Simulation summary

## ordered Ba0.5Sr0.5TiO3 (P4/mmm, No. 123)
PBEsol results
theoretical density: 5.653 g/cm3
average distance from each atom to its closest neighbor: 2.122 Å
unit cell dimension a: 3.942 Å
c: 7.878 Å
mean Ti-site bond distance (CN = 6): 1.970 Å

## Sc3CoC4 (Immm, No. 71), -2% uniaxial strain along [100]
r2SCAN results
average volume per atom: 11.0 A^3/atom
expt.: unstrained Sc3CoC4 (Immm): volume = 11.11 Å³/atom (293 K, diffraction)

## hexagonal cadmium(II) selenide, -1% uniaxial strain along [0001]
rev-vdW-DF2 results
elastic strain energy: 0.501 meV per atom
uniaxial stress σ (positive in tension): -0.533 GPa

## MgAuF3 (Pm-3m), on the lattice of MgHgF3
PBEsol results
average distance from each atom to its closest neighbor: 2.161 Å
mean Au-site bond distance (CN = 12): 2.822 Å

## SnC2O6 (C2, No. 5)
PBEsol results
mean C-site bond distance (CN = 4): 1.399 Å

## cubic barium metatitanate
GLLB-SC results
electron band mass: 0.77 m0
expt.: BaTiO3 (phase not stated): electron mass = 10 m_e (smallest effective mass, slightly oxygen-deficient)

## 1T-niobium(IV) selenide (P-3m1, No. 164), -0.5% biaxial strain in the (0001) plane
PBE+D3(BJ) results
lowest zone-centre optic mode frequency (negative when imaginary): 151.1 cm^-1

## ordered In0.5Ga0.5Te (I222, No. 23)
HSEsol results
remark: doubtful: the step to a band edge, which was taken from another method's bands, may not hold here
computed minimum direct energy gap: 0.499 eV

## BaCaTi2O6 (Fm-3m)
r2SCAN results
unit cell dimension a: 7.856 Å
theoretical density: 5.056 g/cm3
average distance from each atom to its closest neighbor: 2.127 Å
shortest O–neighbor distance in the first coordination shell: 1.964 Å
longest O bond length in the first coordination shell: 1.964 Å

## AgSbNCl (R3m)
PBE results
computed band gap E_g: 0.36 eV

## ordered LiTa0.5Nb0.5O3 (R3, No. 146), +1.6% biaxial strain in the (0001) plane
AM05 results
electron band mass: 1.21 m0

## MgCuP (P-62m, No. 189)
PET-OMat-S (machine-learned potential) results
VRH shear modulus G: 48.33 GPa
isotropic Young's modulus in the Voigt–Reuss–Hill (VRH) scheme: 124.0 GPa
C11: 170.9 GPa
C12: 58.68 GPa
C13: 55.78 GPa
C33: 172.2 GPa

## MnRuCo2Pb2 (P-3m1)
PBEsol results
DOS within ~0.2 eV of E_F: 0.565 states/eV per atom
spin polarization near E_F: 22.76 %
highest spin magnetic moment among all atomic sites: 3.490 Bohr magnetons

## Hf4PtZn (C2/m)
PBE results
remark: without LO-TO splitting
highest-frequency Γ mode without LO–TO splitting: 172 cm^-1

## zinc metasilicate (ZnSiO3) (Cm, No. 8)
MACE-MPA-0 (machine-learned potential) results
remark: doubtful: it relaxed to a cell whose proportions differ from the given one's by over 8%
lowest zone-centre optic mode frequency (negative when imaginary): 60.31 cm^-1

## CdMn2GeO6 (P-3m1, No. 164)
PET-OMat-S (machine-learned potential) results
remark: doubtful: it relaxed to a cell whose proportions differ from the given one's by over 8%
average volume per atom: 11.9 A^3/atom

## rhombohedral perovskite cesium triiodogermanate
PBEsol results
harmonic mean of the directional hole effective masses: 0.146 m0

## VTi3Si2Ge2 (Pm, No. 6)
LAK results
remark: doubtful: it includes the strain energy of another functional's geometry
enthalpy of formation: -0.51 eV/atom

## MnP2GeS6, ultrathin sheet, on the lattice of MnP2GeSe6
PBEsol results
average distance from each atom to its closest neighbor: 2.192 Å
thickness excluding van der Waals radii: 3.145 Å
first-shell ⟨d⟩ at the S site: 2.062 Å

## tetracobalt nitride (Co4N) (Pm-3m, No. 221), spins alternating (111) planes
vdW-DF-cx results
DOS within ~0.4 eV of E_F: 1.787 states/eV per atom
highest spin magnetic moment among all atomic sites: 1.852 Bohr magnetons
ΔE vs. the FM-initialized calculation: 112.4 meV per Co atom
expt.: Co4N (Pm-3m): ordered moment = 1.43 μB (film, for Co, 300 K, XMCD)

## NiPd5Br2, ultrathin sheet
PBEsol results
magnetic moment: 0.33 Bohr magnetons per atom

## SrPbHf2O6 (P4/nbm, No. 125)
LDA results
remark: doubtful: it includes the strain energy of another functional's geometry
energy relative to the ordered I-42m structure: 0.605 meV per atom

## Ga2TeSe (P-3m1)
LDA results
remark: doubtful: it includes the strain energy of another functional's geometry
enthalpy of formation: -0.38 eV/atom

## Sr2CdP2 (Ibam)
PBE results
average volume per atom: 27.6 A^3/atom

## ordered SnSi1.5Ge0.5C2 (R3m, No. 160), +1% biaxial strain in the (0001) plane
MACE-MPA-0 (machine-learned potential) results
average volume per atom: 15.0 A^3/atom

## CrOsO6 (P4/mbm, No. 127), +0.5% biaxial strain in the (001) plane
PBEsol results
average volume per atom: 12.0 A^3/atom

## ZrFe6Ge6 (P6/mmm, No. 191)
LDA results
DOS within ~0.4 eV of E_F: 1.032 states/eV per atom
spin polarization near E_F: -35.48 %
highest spin magnetic moment among all atomic sites: 1.398 Bohr magnetons
expt.: ordered moment = 1.96 μB (for Fe, 2 K, powder neutron diffraction)

## Mo3ReS4Se4 (Pm, No. 6), +2.4% biaxial strain in the (001) plane
r2SCAN+D3(BJ) results
average volume per atom: 19.8 A^3/atom

## Ga5AlN6 (P3m1, No. 156), -1.5% biaxial strain in the (0001) plane
PBEsol results
computed minimum direct energy gap: 2.160 eV

## BeZnS2 (I-42d, No. 122)
PBE0@PBE results
computed minimum direct energy gap: 4.884 eV

## InGaAlN3 (Cm, No. 8)
PBEsol results
theoretical density: 5.724 g/cm3
average distance from each atom to its closest neighbor: 1.942 Å
unit cell dimension a: 10.84 Å
b: 3.247 Å
c: 4.621 Å
lattice angle β of the conventional cell: 115.2 deg

## anatase-type SnO2 (I41/amd)
GW (G₀W₀@PBE) results
computed band gap E_g: 2.69 eV
expt.: SnO2 (rutile, P42/mnm): band gap = 3.7 eV